Calculated properties

As measured, MgTe (P63mc) has a volume of 33.00 Å³/atom (diffraction). We ran BLYP+D3(BJ) on rock-salt magnesium telluride and found that its cell volume per atom is 25.3 Å^3/atom.
We ran DFT-r2SCAN on HfGe2Si3N8 (Pm) and found that its me* is 0.41 m₀.
We ran DFT-PBEsol on LuCu2Tl (Fm-3m) (remark: without LO-TO splitting) and found that its highest phonon wavenumber at q = 0 (without LO–TO splitting) is 156 cm^-1.
When YCo6Ga6 (Immm) is calculated with DFT-PBE, the largest local spin magnetic moment μ_spin is 0.730 μ_B.
We ran DFT (LDA) on CoNiSi4 (R-3m) (+1% biaxial strain in the (10-10) plane) and found that its density of electronic states g(E) within roughly 0.2 eV on either side of the Fermi level is 0.186 states/eV per atom.
When TaNbS5 (Pm) is calculated with DFT-PBE, the density of electronic states g(E) within roughly 0.2 eV on either side of the Fermi level is 0.573 states/eV per atom.
We ran DFT-PBE on YGa4N5 (Immm) and found that its me* is 0.38 m₀.
When ordered LiIn0.5Al0.5S2 (I-4) (in the unit cell of Li2InAlSe4) is calculated with DFT-PBEsol, the nearest-neighbor distance averaged over all atoms is 2.415 Å and the mean S-site bond distance (CN = 4) is 2.518 Å.
We ran PET-OMat-S+D3(BJ) (machine-learned potential) on ordered In0.5Ga0.5N (P3m1) and found that its wavenumber of the lowest-lying optical phonon at the Brillouin zone centre (negative if imaginary) is 109.5 cm^-1.
When Ca3CdCu2O6 (P2/m) is calculated with SevenNet-0 (machine-learned potential), the wavenumber of the lowest-lying optical phonon at the Brillouin zone centre (negative if imaginary) is -102.3 cm^-1.
We ran SevenNet-0 (machine-learned potential) on PtNiGeSi (Pmc2_1) and found that its formation energy per atom is -0.48 eV/atom.
When a sheet of SnSe (+1% biaxial strain in its plane) is calculated with DFT-PBE (remark: doubtful: the k-points may have missed a band edge, or a crossing of bands), the valence band maximum below the vacuum level is 4.26 eV.
We ran DFT-PBE on beta-GaInO3 and found that its ρ is 5.999 g/cc, its nearest-neighbor distance averaged over all atoms is 1.925 Å, its lattice constant a is 13.21 Å, its cell parameter along the b axis is 3.269 Å, its cell length c is 6.093 Å and its conventional unit cell angle β is 101.8 °.
When Hf2Ti2VN5 (C2/m) (+2% (001) biaxial strain, out-of-plane dimension fixed) is calculated with DFT-r2SCAN, the nearest-neighbor distance averaged over all atoms is 2.099 Å, the minimum first-shell coordination distance d_min of Hf is 2.122 Å and the first-shell Hf bond distance (max.) is 2.294 Å.
We ran PBE0 on CdZnO2 (P3m1) (+3% shear strain between [0001] and [1-100]) (remark: doubtful: it includes the strain energy of another functional's geometry) and found that its strain-induced change in total energy is 1.002 meV/atom.
We ran MACE-MPA-0 (machine-learned potential) on magnesium silicon arsenide (Pna2_1) (remark: without LO-TO splitting) and found that its highest phonon wavenumber at q = 0 (without LO–TO splitting) is 374 cm^-1.
When ordered Ta0.5Nb0.5B (Cc) is calculated with DFT-PBE (remark: doubtful: it includes the strain energy of another functional's geometry), the formation energy per atom is -0.80 eV/atom.
We ran SevenNet-0 (machine-learned potential) on tin monosulfide (Pnma) (-2.4% (010) biaxial strain, out-of-plane dimension fixed) and found that its strain-induced change in total energy is 4.575 meV/atom and its mean in-plane normal stress in the tension-positive convention is -1.338 GPa.
We ran DFT-PBEsol on CuBiOTe (P4/nmm) and found that its formation energy per atom is -0.60 eV/atom.
When Mg2Cd4ZnSe7 (R3m) is calculated with DFT-PBE, the hole conductivity effective mass (directional harmonic mean) is 0.351 m₀.
We ran DFT-PBE on Hf2CN (Pmmn) ((100) plane strained biaxially by -1.6%) and found that its cell volume per atom is 11.9 Å^3/atom.
We ran DFT-PBEsol on a 2D slab of tungsten ditelluride (+0.8% equibiaxial in-plane strain) and found that its wavenumber of the lowest-lying optical phonon at the Brillouin zone centre (negative if imaginary) is 121.4 cm^-1.
When Ti3MoSi4 (Pmmm) is calculated with DFT-PBEsol, the wavenumber of the lowest-lying optical phonon at the Brillouin zone centre (negative if imaginary) is 67.97 cm^-1.
When SrSc2HfO6 (R32) is calculated with DFT (LDA), the calculated minimum direct band gap is 2.862 eV.